Computed values

## hexagonal yttrium orthoaluminate
LDA results
mean atomic volume: 11.4 Å³/atom
experiment: volume = 12.34 Å³/atom (diffraction)

## ordered Ta₁.₅Nb₁.₅Ga₂ (Amm2)
GGA-PBE results
mean atomic volume: 16.9 Å³/atom

## Al3GaS6 (R3)
GGA-PBE results
mean atomic volume: 17.8 Å³/atom

## Ru (Im-3m)
r²SCAN results
mean atomic volume: 14.0 Å³/atom
experiment: Ru (P63/mmc): volume = 13.57 Å³/atom (diffraction)

## Sn₄Pt (Ccce)
GGA-PBEsol results
mean atomic volume: 23.5 Å³/atom
experiment: volume = 23.39 Å³/atom (diffraction)

## Sn₄AuPd₆Ag (P-3m1), pressurized to 3 GPa
GGA-PBE results
mean atomic volume: 17.4 Å³/atom

## V₄HfSi₃ (I4/mcm)
rev-vdW-DF2 results
mean atomic volume: 14.0 Å³/atom

## fluorite-type In₂Au
r²SCAN results
mean atomic volume: 23.7 Å³/atom
experiment: volume = 22.91 Å³/atom (diffraction)

## AlGa₂In₂P₅ (F222)
GGA-PBEsol results
remark: doubtful: it relaxed to a cell whose proportions differ from the given one's by over 8%
mean atomic volume: 22.2 Å³/atom

## ordered Zr₀.₂₅Ti₀.₇₅O₂ (P-4m2), pressurized to 4 GPa
GFN1-xTB (tight binding) results
mean atomic volume: 10.6 Å³/atom

## IrSrBa₂O₆ (Fm-3m)
GGA-PBEsol results
remark: not the ground state
mean atomic volume: 15.5 Å³/atom
experiment: IrSrBa2O6 (R-3m): volume = 15.63 Å³/atom (298 K, diffraction)

## VGaS₄ (Cmmm), pressurized to 6 GPa
MACE-MPA-0 (machine-learned potential) results
mean atomic volume: 17.4 Å³/atom